First-principles data

DFT-LDA gives TiCrN2 [P-6m2] (at 4 GPa) (remark: doubtful: differences from other cells or methods may come from unequal k-meshes, smearings or other settings) a largest atomic spin magnetic moment of 0.420 μ_B. PBE+SOC predicts that a 2D sheet of SbNbC2 (-2.4% uniaxial strain in its plane, at right angles to a shortest lattice vector) (remark: doubtful) has an ionization energy of 5.76 eV. SevenNet-0 (machine-learned potential) gives Ti3AlC [Pm-3m] (at 4 GPa) a mean atomic volume of 14.1 Å3/atom. PET-OMat-S (machine-learned potential) predicts that ZnSiPAs [R3m] has an elastic tensor component C44 of 36.03 GPa, a Poisson's ratio (Voigt–Reuss–Hill average) of 0.331, a polycrystalline P-wave velocity of 5.092 km s⁻¹, a polycrystalline shear wave velocity of 2.558 km s⁻¹ and a Θ_D (elastic) of 309.5 K. GGA-PBE gives ZnSiN2 [P3m1] a ΔH_f of -0.45 eV/atom. PET-OMat-S (machine-learned potential) predicts that HgZn2Sn3P6 [P-4m2] has a mean atomic volume of 24.2 Å3/atom. MACE-MPA-0 (machine-learned potential) gives K4PbI6 [Pbam] a wavenumber of the lowest-lying optical phonon at the Brillouin zone centre (negative if imaginary) of 10.22 cm⁻¹. GGA-PBE gives MnCo2GaC [P4/mmm] a mean atomic volume of 10.7 Å3/atom. GFN1-xTB (tight binding) gives Pb3HgSe4 [R-3m] a mean atomic volume of 25.2 Å3/atom. GGA-PBEsol gives NbRuIrCo [Pmmm] a lattice parameter a of 3.757 Å, a b-axis lattice constant of 3.767 Å, a unit cell dimension c of 3.827 Å, a density of 13.65 g/cm^3 and an average distance from each atom to its closest neighbor of 2.660 Å. GGA-PBEsol predicts that WO2 [P42/mnm] (on the lattice of RuO2) has a theoretical band gap E_g of 0.00 eV. HSE gives ordered CdSe0.8Te0.2 [Imm2] a theoretical band gap E_g of 1.31 eV. In experiments on CdSe0.8Te0.2 (alloy, P63mc), the band gap is 1.56 eV (film, optical absorption). mBJ predicts that GeMoAs2F4 [Amm2] has a theoretical band gap E_g of 1.02 eV. WC predicts that ordered Hf0.75Zr0.25O2 [P-4m2] has a theoretical band gap E_g of 4.31 eV. AM05 predicts that B2AlAs3 [Imm2] has a hole effective mass m_h* harmonically averaged over directions of 0.243 m₀. RPBE gives MgCdGe2P4 [I-4] a theoretical lowest direct bandgap of 1.136 eV. GFN1-xTB (tight binding) predicts that ordered InP0.6As0.4 [R3m] has a Voigt–Reuss–Hill shear modulus of 19.02 GPa, an aggregate Young's modulus Y (VRH) of 51.69 GPa, an elastic tensor component C11 of 90.87 GPa, an elastic tensor component C12 of 48.47 GPa, an elastic tensor component C13 of 43.31 GPa and an elastic tensor component C33 of 98.55 GPa. PBE+D4 gives rock-salt RbF [Fm-3m] (-3% biaxial strain in the (110) plane) a strain energy per atom of 6.745 meV per atom and a mean biaxial stress (tension positive) of -1.607 GPa. RPBE predicts that nickel disilicide [Fm-3m] (at 4.5 GPa) has an average DOS within approximately ±0.2 eV of the Fermi level of 0.295 states/eV per atom and a Fermi velocity averaged over the Fermi surface of 6.724 10⁵ m/s. rev-vdW-DF2 gives NbW2Mo3S6Se6 [P-62m] (+3% uniaxial strain along [0001]) a mean atomic volume of 19.8 Å3/atom. r²SCAN predicts that SnSi11 [Cm] (at 4 GPa) has a d_max from Sn to its first coordination shell of 2.533 Å and a volumetric strain of -4.591 %. GGA-PBEsol predicts that cubic barium metatitanate [Pm-3m] (+1% uniaxial strain along [110]) has an electron effective mass m* of 0.57 m₀. In the lab, unstrained BaTiO3 (P4mm) shows an electron mass of 6.5 m_e. GGA-PBEsol predicts that Co3PtNi3 [R3m] (+1% uniaxial strain along [0001]) has an average DOS within approximately ±0.2 eV of the Fermi level of 1.270 states/eV per atom, a spin polarization near E_F of -73.10 %, a largest atomic spin magnetic moment of 1.701 μ_B, a strain energy per atom of 1.195 meV per atom and a σ_uniaxial (tensile > 0) of 3.562 GPa. GGA-PBE gives a sheet of SnSe (remark: doubtful: the cell's symmetry or starting geometry may have kept it from a lower structure) an ionization energy of 4.25 eV. GGA-PBE predicts that Cr4PtC2P [Ibam] has a magnetic moment per atom of 0.00 μB/atom. SevenNet-0 (machine-learned potential) predicts that RbAgF3 [Pm-3m] has a wavenumber of the lowest-lying optical phonon at the Brillouin zone centre (negative if imaginary) of 66.54 cm⁻¹. PET-MAD-S 1.6 (machine-learned potential) predicts that Ba3SrNb2O9 [P-3m1] (-2% uniaxial strain along [0001]) has a mean atomic volume of 15.5 Å3/atom. Experiment gives unstrained Ba3SrNb2O9 (P63/mmc) a volume of 16.33 Å³/atom (diffraction). GGA-PBEsol predicts that wurtzite CdTe [P63mc] (+1% uniaxial strain along [1-100]) has a mean atomic volume of 34.0 Å3/atom. In the lab, unstrained CdTe (F-43m) shows a volume of 34.01 Å³/atom (diffraction). PBE+D3(BJ) predicts that Hf2ZrSSe5 [P3m1] (remark: doubtful: the gap is so narrow that the bands may be inverted) has an electron effective mass m* of 0.48 m₀. GGA-PBEsol predicts that InAl2P3 [P3m1] (-1.2% biaxial strain in the (0001) plane) has a theoretical lowest direct bandgap of 1.838 eV. GGA-PBEsol predicts that ordered Ge1.5Si0.5C [P3m1] (remark: without LO-TO splitting) has a highest Γ-point phonon frequency of 786 cm⁻¹. revPBE gives PtMg2 [Fm-3m] an average DOS within approximately ±0.2 eV of the Fermi level of 0.301 states/eV per atom, a Fermi velocity averaged over the Fermi surface of 9.574 10⁵ m/s, a Voigt–Reuss–Hill shear modulus of 24.70 GPa, an aggregate Young's modulus Y (VRH) of 65.83 GPa, an elastic tensor component C11 of 104.5 GPa and an elastic tensor component C12 of 45.91 GPa.